DFT results

vdW-DF2 predicts that Br2GeI2Rb2 [I4/mmm] (-2% biaxial strain in the (001) plane) has a theoretical minimum direct band gap of 1.306 eV. r2SCAN meta-GGA gives Ag6O6Se [R-3] (-2% biaxial strain in the (11-20) plane) a theoretical minimum direct band gap of 0.679 eV. N12-SX gives C13H6Cl2N3O2 [P21/c] (-1.5% biaxial strain in the (001) plane) a theoretical minimum direct band gap of 1.163 eV. CAM-B3LYP gives SrZrO3 [Pnma] (+1.2% uniaxial strain along [100]) a theoretical minimum direct band gap of 8.594 eV, an E_strained − E_unstrained of 1.394 meV/atom and a uniaxial tensile stress (negative in compression) of 2.684 GPa. GW (G0W0@r2SCAN) gives AsB4P3 [P3m1] (+2.4% shear strain between [11-20] and [1-100]) a theoretical minimum direct band gap of 3.127 eV. HSE06 hybrid DFT predicts that MgS3Ti [C2/c] has a theoretical minimum direct band gap of 2.378 eV. GW (G0W0@r2SCAN) gives C2F3N [P21/c] (at 1.5 GPa) a theoretical minimum direct band gap of 11.95 eV. DFT (PBEsol) predicts that BiK4Na2Sb [P-6m2] (-2.4% uniaxial strain along [1-100]) has a theoretical minimum direct band gap of 0.166 eV. HSE06 hybrid DFT predicts that CO2 [P42/mnm] (at 2 GPa) has a theoretical minimum direct band gap of 9.232 eV. HSE06 hybrid DFT gives BaLa2Nb2O9 [I4/mmm] (-0.5% uniaxial strain along [100]) a theoretical minimum direct band gap of 3.177 eV, an E_strained − E_unstrained of 0.333 meV/atom and a uniaxial tensile stress (negative in compression) of -1.398 GPa. GW (G0W0@PBEsol) gives okayamalite (B2Ca2O7Si) a theoretical minimum direct band gap of 8.451 eV. In the lab, Ag3AsO4 (P-43n) shows a band gap of 1.6 eV (powder). GW (G0W0@HSE06) predicts that Ag3AsO4 [R3c] has a theoretical minimum direct band gap of 1.947 eV.